First-principles data

According to r2SCAN, YGe₂ (space group #11) (remark: doubtful) has a mean density of states in a window of roughly ±0.4 eV centred on EF of 0.362 states/eV per atom.
At the LDA level, Sn₄RhRu (space group #97) (remark: doubtful) shows a mean density of states in a window of roughly ±0.4 eV centred on EF of 0.491 states/eV per atom.
According to HSE06, chromium diantimonide (CrSb₂) (space group #140) has a mean density of states in a window of roughly ±0.4 eV centred on EF of 0.477 states/eV per atom, a DOS spin polarization near EF of 12.63 % and a maximum local spin moment of 3.942 μ_B. When CrSb2 (orthorhombic marcasite, Pnnm) is measured, the ordered moment is 1.9 μB (for Cr, neutron diffraction).
According to r2SCAN, beta-Ti3Au (space group Pm-3n) has a mean density of states in a window of roughly ±0.4 eV centred on EF of 0.992 states/eV per atom.
At the PBEsol level, Sn₃Cd₃Se₅Te (space group #156) (lattice fixed to that of Cd₃Zn₃Se₅Te) shows a mean density of states in a window of roughly ±0.4 eV centred on EF of 0.329 states/eV per atom.
According to HLE17, HfGeSe₄ (space group #88) has a mean density of states in a window of roughly ±0.4 eV centred on EF of 0.281 states/eV per atom.
At the LDA level, Pd₃Mg₂As (space group #12) shows a mean density of states in a window of roughly ±0.4 eV centred on EF of 0.359 states/eV per atom.
At the r2SCAN level, Ni₄La₂AsPN₂ (space group #38) shows a mean density of states in a window of roughly ±0.4 eV centred on EF of 0.635 states/eV per atom, a maximum zone-centre vibrational frequency of the computational cell of 497.9 1/cm and an alloy formation enthalpy from the Cmcm parent compounds LaNi₂AsN and LaNi₂PN of -0.607 meV per atom.
At the HISS level, VZr₂N₃ (space group #12) shows a mean density of states in a window of roughly ±0.4 eV centred on EF of 0.142 states/eV per atom, a DOS spin polarization near EF of -31.89 % and a maximum local spin moment of 2.240 μ_B.
At the HSE12s level, Cd3Y6Al2In (space group Immm) shows a mean density of states in a window of roughly ±0.4 eV centred on EF of 0.528 states/eV per atom.
According to rVV10, Pt₃NbS₈ (space group #164) (lattice fixed to that of NbSn₃S₈) has a mean density of states in a window of roughly ±0.4 eV centred on EF of 0.338 states/eV per atom.
At the MS-PBEl level, MoNbZrN₃ (space group #164) shows a mean density of states in a window of roughly ±0.4 eV centred on EF of 0.398 states/eV per atom.
At the LDA level, Zn₃CdMg₂Te₆ (space group #156) shows a mean density of states in a window of roughly ±0.4 eV centred on EF of 0.406 states/eV per atom.
According to r2SCAN, In₃B₃As₄Sb₂ (space group #156) has a mean density of states in a window of roughly ±0.4 eV centred on EF of 0.146 states/eV per atom.
According to optB88-vdW, Pt2S2SeTe (space group Pm) has a mean density of states in a window of roughly ±0.4 eV centred on EF of 0.265 states/eV per atom.
At the r2SCAN level, W₂Cr₇V₃ (space group #71) shows a mean density of states in a window of roughly ±0.4 eV centred on EF of 0.595 states/eV per atom, a maximum zone-centre vibrational frequency of the computational cell of 339.1 1/cm and an alloy formation enthalpy from the Fm3̄m parent compounds VW₃ and VCr₃ of 13.37 meV per atom.
According to HSE12, SnAu₁₀Ge (space group #2) has a mean density of states in a window of roughly ±0.4 eV centred on EF of 0.254 states/eV per atom and an alloy formation enthalpy from the C2/m parent compounds Au₅Ge and Au₅Sn of -0.422 meV per atom.
At the LDA (VWN) level, Ca3Cd2Al (space group P4/mmm) shows a mean density of states in a window of roughly ±0.4 eV centred on EF of 0.603 states/eV per atom.
At the r2SCAN+SOC level, GaAl₃La₂Ca₂Si₄ (space group #8) shows a mean density of states in a window of roughly ±0.4 eV centred on EF of 0.406 states/eV per atom.
According to LDA, W₁₀NbTa (space group #2) has a mean density of states in a window of roughly ±0.4 eV centred on EF of 0.414 states/eV per atom.
According to r2SCAN+SOC, ZnW₂O₄ (space group #227) (-2.25% (111) biaxial strain, out-of-plane dimension fixed) has a mean density of states in a window of roughly ±0.4 eV centred on EF of 0.359 states/eV per atom.
At the SCAN level, TaZrCo₄Si₄ (space group #65) shows a mean density of states in a window of roughly ±0.4 eV centred on EF of 0.450 states/eV per atom and an alloy formation enthalpy from the I4/mmm parent compounds Co₂ZrSi₂ and Co₂TaSi₂ of 3.810 meV per atom.
At the r2SCAN level, A15 RhNb₃ shows a mean density of states in a window of roughly ±0.4 eV centred on EF of 0.820 states/eV per atom, a VRH shear modulus G of 93.67 GPa, a modulus of elasticity (Hill average) of 245.3 GPa, a single-crystal elastic constant C11 of 400.6 GPa, a single-crystal elastic constant C12 of 121.5 GPa and a single-crystal elastic constant C44 of 71.35 GPa.
According to TM, NaCl-type indium phosphide (remark: doubtful) has a mean density of states in a window of roughly ±0.4 eV centred on EF of 0.496 states/eV per atom.
At the HSE06 level, RhIr₃Mo₄ (space group #139) shows a mean density of states in a window of roughly ±0.4 eV centred on EF of 0.408 states/eV per atom, a maximum zone-centre vibrational frequency of the computational cell of 215.4 1/cm and an alloy formation enthalpy from the P4/mmm parent compounds MoIr and MoRh of -3.861 meV per atom.
At the PBEsol level, Mn₆V₃Nb₂Ta (space group #65) (remark: doubtful: it relaxed to a cell whose proportions differ from the given one's by over 8%) shows a mean density of states in a window of roughly ±0.4 eV centred on EF of 0.527 states/eV per atom, a VRH shear modulus G of 104.1 GPa, a modulus of elasticity (Hill average) of 274.3 GPa, a maximum zone-centre vibrational frequency of the computational cell of 350.4 1/cm, an alloy formation enthalpy from the P4/mmm parent compounds NbVMn₂ and TaVMn₂ of 0.444 meV per atom and an isotropic Poisson ratio (VRH) of 0.318.
At the r2SCAN level, titanium monosilicide (TiSi) (space group #63) shows a mean density of states in a window of roughly ±0.4 eV centred on EF of 0.438 states/eV per atom and a maximum zone-centre vibrational frequency of the computational cell of 463.5 1/cm.
According to LDA, GaCoGe (space group #129) has a mean density of states in a window of roughly ±0.4 eV centred on EF of 0.619 states/eV per atom, a DOS spin polarization near EF of 0.39 % and a maximum local spin moment of 0.164 μ_B.
According to r2SCAN, AgSrSi₃ (space group #42) has a mean density of states in a window of roughly ±0.4 eV centred on EF of 0.235 states/eV per atom.
According to PBEsol, GaAl₂Cu₆Mg₃ (space group #12) has a mean density of states in a window of roughly ±0.4 eV centred on EF of 0.253 states/eV per atom, a VRH shear modulus G of 44.82 GPa, a modulus of elasticity (Hill average) of 117.0 GPa, a maximum zone-centre vibrational frequency of the computational cell of 327.9 1/cm, an alloy formation enthalpy from the P4/mmm parent compounds MgCu₂Ga and MgCu₂Al of 4.823 meV per atom and an isotropic Poisson ratio (VRH) of 0.305.
According to BEEF-vdW, Mo₃HfSe₂Te₆ (space group #156) has a mean density of states in a window of roughly ±0.4 eV centred on EF of 0.292 states/eV per atom.
At the mBEEF level, Ga₃Hg₃Sb₂AsTe₃ (space group #8) shows a mean density of states in a window of roughly ±0.4 eV centred on EF of 0.062 states/eV per atom.